HISS predicts that Ti2TaGe6 (C222) has a calculated band gap of 0.00 eV.
HSE predicts that Co2Au10In3Sn (Cm) has a calculated band gap of 0.00 eV.
HSEsol gives MgPd5Al4 (P4/mmm) a calculated band gap of 0.00 eV.
HSE predicts that Mg2PtH4 (Fmmm) has a calculated band gap of 0.00 eV.
mBEEF predicts that a (010) slab of Ca2Pt2Cd (approximately 9 Å thick) has a calculated band gap of 0.00 eV.
HSE predicts that the (100) surface of Hf2WIrO8 (Cmm2) (10.2 Å film) (remark: doubtful: the run may have ended in a false, metastable or unconverged electronic or spin state) has a calculated band gap of 0.00 eV.
GGA-PBEsol predicts that the (100) surface of Ag4Cu (P4/nmm) (11.4 Å film) has a calculated band gap of 0.00 eV.
HSE predicts that the (110) surface of MoGaO4 (I41md) (6.9 Å film) has a calculated band gap of 1.13 eV.
r²SCAN gives Mg5Pb3S4Se2Te2 (I4mm) a calculated band gap of 0.00 eV.
HSEsol gives the FeZn2 (001) surface (I41/amd) (21.8 Å thick film) a calculated band gap of 0.00 eV.
HSE12 predicts that Zn6S5Se (C2) has a calculated band gap of 3.43 eV.
HISS gives Ga5PAs2Sb2 (Cm) a calculated band gap of 1.28 eV.
HSE gives ZnLuGaSeTe3 (P1) a calculated band gap of 1.54 eV.
LDA (VWN) predicts that NiPtSi2 (Pmn21) has a calculated band gap of 0.00 eV.
rev-vdW-DF2 predicts that CrFe2Al (P4/mmm) has a calculated band gap of 0.00 eV.
HSE gives La2Au2Al (P4/mbm) a calculated band gap of 0.00 eV.
HSE predicts that the Ti5WGe2Si2 (100) surface (Cmmm) (7.1 Å thick film) has a calculated band gap of 0.00 eV.
r²SCAN gives Ga5AlP2As4 (Cm) a calculated band gap of 1.46 eV.
r2SCAN+rVV10 predicts that the TaNiB (001) surface (Cmcm) (9.1 Å thick film) has a calculated band gap of 0.00 eV.
r²SCAN predicts that the La2FeSnO6 (11-20) surface (R-3) (11.6 Å thick film) (remark: not the ground state) has a calculated band gap of 1.49 eV.
r²SCAN predicts that KBr2 (C2/m) has a calculated band gap of 2.37 eV.
HSE06+D3(BJ) gives TiSn2S2Te3Se (Cm) a calculated band gap of 0.00 eV.
r2SCAN+SOC predicts that MgAg3In3 (R-3) has a calculated band gap of 0.00 eV.
BLYP gives YScTe (P4/nmm) a calculated band gap of 0.00 eV.
HSE gives the (100) surface of PdCu3 (I4/mmm) (9.2 Å film) a calculated band gap of 0.00 eV. As measured, bulk PdCu3 (Fm-3m) has a band gap of 0 eV (a metal, no gap).
HISS+SOC predicts that a (100) slab of TaV5C4 (around 12 Å in thickness, indices relative to the ordered structure's axes, outermost V exchanged for W) has a calculated band gap of 0.00 eV.
HSE predicts that the Rb2N3I (100) surface (P4/mbm) (9.3 Å thick film) has a calculated band gap of 4.78 eV.
TPSS gives the (010) surface of Pb3SSe2 (P21/m) (8.5 Å film) a calculated band gap of 1.32 eV.
DFT-LDA gives the AuAg3 (010) surface (C2/m) (4.3 Å thick film) a calculated band gap of 0.00 eV.
r²SCAN predicts that the (11-20) surface of Ga4BAs3Sb2 (R3m) (8.0 Å film) has a calculated band gap of 0.75 eV.
HSE predicts that pyrite-type zinc dioxide has a calculated band gap of 4.46 eV. In experiments on ZnO2 (Pa-3), the band gap is 4.5 eV (nanostructure, optical measurement).
HSE gives the TaRh (100) surface (Pmma) (13.6 Å thick film) a calculated band gap of 0.00 eV. Experiment gives bulk TaRh (phase not stated) a band gap of 0 eV (a metal, no gap).